Calculated properties

Calculations on Ca2ZrTiSi2O10 (space group P-1, triclinic) with r²SCAN yield a bulk modulus K of 126 GPa. Calculations on Sc4SiS2 (space group Cmmm) with r²SCAN yield a bulk modulus K of 77 GPa. Calculations on Fe3Co4 (space group I4/mmm, tetragonal) with r²SCAN yield a bulk modulus K of 203 GPa. With r²SCAN, we obtain for LaCoNiAs2 (space group P4/nmm, tetragonal) a bulk modulus K of 130 GPa. Calculations on NaSrNiH6 (space group F-43m) with r²SCAN yield a bulk modulus K of 41 GPa. With r2SCAN+rVV10, we obtain for RbLiBr2 (space group Cmcm, orthorhombic) a bulk modulus K of 19 GPa. With r2SCAN+U, we obtain for Cu2MnI4 (space group I-42m) a bulk modulus K of 21 GPa. With r²SCAN, we obtain for Ag5V12O32 (space group Cm, monoclinic) a bulk modulus K of 65 GPa. With r²SCAN, we obtain for low-temperature Mn4Al11 (spin-paired calculation) a bulk modulus K of 142 GPa. Calculations on Y3Co3Ru (space group Cmcm, orthorhombic) with r²SCAN yield a bulk modulus K of 95 GPa. With r2SCAN+U, we obtain for MgMo2O4 (space group Fd-3m, cubic) a bulk modulus K of 158 GPa. With r²SCAN, we obtain for NaInSi2O6 clinopyroxene a bulk modulus K of 110 GPa. Experiment gives it a bulk modulus of 109 GPa (single crystal, single-crystal X-ray diffraction in a diamond anvil cell to 7.83 GPa).